Pr2Co2Al (Immm): theory against experiment

Volume. Calculations give 20.32 Å³/atom with PBE, 19.4 Å³/atom with PBEsol and 20.99 Å³/atom with r2SCAN. Experiment gives 20.26 Å³/atom (diffraction).